Calculations on Sr₂RuNbO₆ (space group No. 87) with PBEsol+D3(BJ)-ATM yield a DOS within ~0.2 eV of EF of 0.331 states/eV per atom, a spin polarization near the Fermi level of -71.11 % and a maximum local spin moment of 0.568 Bohr magnetons. Calculations on Sn₂SiC (space group No. 8) with LDA yield a formation energy per atom of 0.62 eV atom⁻¹. With LDA, we obtain for SnGe (space group No. 186) (under uniaxial strain of -1.6% in the [11-20] direction) an energy difference ΔE with respect to the unstrained lattice of 2.275 meV per atom and a tension-positive uniaxial stress of -1.673 GPa. With PBE, we obtain for HfZrWMo₃ (space group No. 160) a DOS within ~0.2 eV of EF of 0.507 states/eV per atom. With HSE06, we obtain for MgSn₃O₄ (space group No. 99) a calculated min. direct gap of 2.467 eV. Calculations on ReMoS₂Se₂ (space group No. 156) with PBE+D3(BJ) yield a DOS within ~0.2 eV of EF of 0.484 states/eV per atom. With LDA, we obtain for Ba₂BiNbO₆ (space group No. 25) (remark: doubtful) a CBM effective mass of 2.86 m_0. Calculations on NbWAl₆ (space group No. 123) with optB86b-vdW yield an average volume per atom of 15.4 Å^3/atom. Calculations on calcite-type iron borate (space group No. 167) with PBEsol (remark: not the ground state) yield an average volume per atom of 8.9 Å^3/atom. Measurements on it find a volume of 8.95 Å³/atom (diffraction). With r2SCAN0, we obtain for NaLaSn₂O₆ (space group No. 225) (under 7.5 GPa pressure) a calculated min. direct gap of 5.354 eV. With PBEsol, we obtain for MgBeO₂ (space group No. 156) (under uniaxial strain of +1% in the [1-100] direction) a static dielectric constant ε0 of 10.9. Calculations on BAlN₂ (space group No. 187) with rSCAN yield an average volume per atom of 9.7 Å^3/atom. Calculations on PtNi6 (space group C2/m) (spins ferromagnetic) with r²SCAN yield a total magnetic moment per atom of 0.67 μB/atom. Calculations on CsRbCl₂ (space group No. 164) with PBE yield an elastic tensor component C33 of 27.85 GPa and an elastic tensor component C44 of 7.47 GPa. With PBEsol, we obtain for HfZr₂TiO₈ (space group No. 10) (+2% isotropic strain within the (001) plane) an average volume per atom of 12.2 Å^3/atom. With PBE+D3(BJ), we obtain for GaB₅N₄P₂ (space group No. 38) (under 1 GPa pressure) a longest N bond length in the first coordination shell of 1.589 Å and a relative volume variation of -3.097 %. With LDA, we obtain for Si₃GeSn₂ (space group No. 44) (+2% isotropic strain within the (001) plane) an energy difference ΔE with respect to the unstrained lattice of 7.261 meV per atom and an average in-plane stress (σxx + σyy)/2 (tensile > 0) of 2.362 GPa. Calculations on cubic perovskite lead metastannate with B3PW91 yield a calculated electronic band gap of 3.00 eV. As measured, PbSnO3 (Fd-3m) has a band gap of 2.8 eV (powder, UV-vis diffuse reflectance). With r²SCAN, we obtain for Ta₃VO₁₀ (space group No. 6) (-0.8% isotropic strain within the (001) plane) a longest V bond length in the first coordination shell of 1.749 Å and a strain perpendicular to the (001) plane of 0.759 %. Calculations on rock-salt lithium bromide (under 1.5 GPa pressure) with GW (G₀W₀@PBE) yield a calculated min. direct gap of 7.371 eV. As measured, LiBr (Fm-3m) at ambient pressure has a band gap of 7.9 eV. With PBE, we obtain for CdHgSe₂ (space group No. 115) (remark: without LO-TO splitting) a top zone-centre optical mode of 167 cm^-1. With MACE-MPA-0 (machine-learned potential), we obtain for TiNb₃Li₄ (space group No. 229) a softest optical mode frequency at q = 0 (negative if unstable) of 15.82 cm^-1. Calculations on Ga₂NAs (space group No. 160) (+1.5% [11-20]/[0001] shear strain) with MACE-MPA-0 (machine-learned potential) yield an energy difference ΔE with respect to the unstrained lattice of 0.386 meV per atom and a shear stress τ of 0.475 GPa. With PBEsol, we obtain for TiHfCN (space group No. 160) (under uniaxial strain of +1.5% in the [0001] direction) a DOS within ~0.2 eV of EF of 0.302 states/eV per atom, a mean Fermi speed of 6.648 10⁵ m/s, an energy difference ΔE with respect to the unstrained lattice of 3.291 meV per atom and a tension-positive uniaxial stress of 6.466 GPa.